When 1T-SnSe2 (+2% uniaxial strain along [1-100]) is calculated with GW (G₀W₀@PBE), the calculated smallest direct gap is 1.101 eV. When unstrained SnSe2 (P-3m1) is measured, the smallest direct gap is 1.62 eV (optical measurement).